{"formula": "WGe2SiO8", "sg": "Immm", "xc": "AM05", "calculated band gap [eV]": 0.0}
{"formula": "Sn2Au3Ni3", "sg": "Pm", "case": "on the lattice of Ni3Cu3Sn2", "xc": "LAK", "calculated band gap [eV]": 0.0}
{"formula": "VCu2Ge", "sg": "P4/mmm", "xc": "DFT (PBEsol)", "calculated band gap [eV]": 0.0}
{"formula": "PbCdCs2Br6", "sg": "P4/mmm", "case": "+3% biaxial strain in the (100) plane, other dimensions held", "xc": "DFT (r2SCAN)", "calculated band gap [eV]": 1.3}
{"formula": "InSc6N7", "sg": "R-3m", "case": "+3% biaxial strain in the (0001) plane", "xc": "DFT (PBEsol)", "calculated band gap [eV]": 0.2}
{"formula": "Ti2N2O", "sg": "Cmc21", "case": "-2% biaxial strain in the (100) plane", "xc": "PBE0", "calculated band gap [eV]": 4.1}
{"formula": "Al2GaInN4", "sg": "I-4", "case": "-1.2% uniaxial strain along [100]", "xc": "PBE0@PBE", "calculated band gap [eV]": 4.1}
{"formula": "α-cristobalite GeO2", "sg": "P41212", "measured": "GeO2 (rutile, P42/mnm): optical gap 5.35 eV (direct-allowed transition)", "xc": "rSCAN", "calculated band gap [eV]": 4.1}
{"formula": "Tl2MgAs2", "sg": "R-3m", "case": "on the lattice of MgAl2As2", "xc": "DFT (PBEsol)", "calculated band gap [eV]": 0.0}
{"formula": "hexagonal BN", "case": "+3.38% shear strain between [1-100] and [11-20]", "measured": "unstrained BN (hexagonal (h-BN), P63/mmc): band gap 5.8 eV (reflection)", "xc": "GLLB-SC", "calculated band gap [eV]": 6.3}
{"formula": "GaS", "case": "sheet, +2.4% biaxial strain in its plane", "xc": "PW91+SOC", "calculated band gap [eV]": 1.7}
{"formula": "NiRu2Ge2Si", "sg": "P3m1", "case": "at 12 GPa", "xc": "DFT (r2SCAN)", "calculated band gap [eV]": 0.0}
{"formula": "AlGa2In3P6", "sg": "Cm", "case": "+2.25% biaxial strain in the (001) plane", "xc": "HSE06@PBE", "calculated band gap [eV]": 1.7}
{"formula": "CdNaBO3", "sg": "C2/c", "case": "on the lattice of NaMgBO3", "xc": "HSE06@PBE", "calculated band gap [eV]": 4.9}
{"formula": "Ir2Se3", "sg": "Pbcn", "case": "-1.5% biaxial strain in the (001) plane", "xc": "DFT (PBE)", "calculated band gap [eV]": 0.3}
{"formula": "NbIn7", "sg": "Im-3m", "xc": "DFT (PBEsol)", "calculated band gap [eV]": 0.0}
{"formula": "Hf2SrBaO6", "sg": "P4/mmm", "case": "P4/mmm order with 67% unlike pairs", "xc": "DFT (PBE)", "calculated band gap [eV]": 3.7}
{"formula": "In2SeS", "sg": "R3m", "xc": "HSE06@PBE", "calculated band gap [eV]": 1.1}
{"formula": "ZrS2", "case": "two-dimensional crystal", "xc": "hybrid DFT (HSE06)", "calculated band gap [eV]": 2.0}
{"formula": "In3GaS4", "sg": "Cmmm", "xc": "DFT (r2SCAN)", "calculated band gap [eV]": 0.0}
{"formula": "Zn2AgBiO4", "sg": "Pmc21", "case": "+4.5% biaxial strain in the (001) plane", "xc": "DFT (PBEsol)", "calculated band gap [eV]": 0.0}
{"formula": "TiIn2MgO6", "sg": "P4/mmm", "xc": "PW91", "calculated band gap [eV]": 0.0}
{"formula": "TiZr2HfN4", "sg": "Pmm2", "case": "-2% biaxial strain in the (001) plane", "xc": "DFT (PBE)", "calculated band gap [eV]": 0.0}
{"formula": "Ge3SSeTe", "sg": "Cm", "xc": "PBE0@PBE", "calculated band gap [eV]": 1.5}
{"formula": "Sc2La2Si3", "sg": "P-6m2", "case": "on the lattice of La2Y2Si3", "xc": "DFT (LDA)", "calculated band gap [eV]": 0.0}
{"formula": "Ti2LaLiO6", "sg": "Pmm2", "xc": "hybrid DFT (HSE06)", "calculated band gap [eV]": 3.6}
{"formula": "W3Ti2HfN6", "sg": "P3m1", "case": "+2% biaxial strain in the (0001) plane, other dimensions held", "xc": "DFT (PBE)", "calculated band gap [eV]": 0.0}
{"formula": "SnZr2SiO8", "sg": "I-4m2", "xc": "HSE06@PBE", "calculated band gap [eV]": 5.2}
{"formula": "CuPt2Fe", "sg": "Pmmm", "case": "+1% uniaxial strain along [010]", "xc": "DFT (PBE)", "calculated band gap [eV]": 0.0}
{"formula": "CdCl2-type MgCl2", "case": "at 4 GPa", "measured": "MgCl2 (R-3m) at ambient pressure: band gap 7.5 eV (estimated from Cl K X-ray emission and absorption spectra)", "xc": "HSE06@PBE", "calculated band gap [eV]": 7.1}
{"formula": "Pt3S2Se4", "sg": "P-3m1", "xc": "hybrid DFT (HSE06)", "calculated band gap [eV]": 0.0}
{"formula": "ZrSrSe3", "sg": "P63/mmc", "xc": "TPSS", "calculated band gap [eV]": 0.0}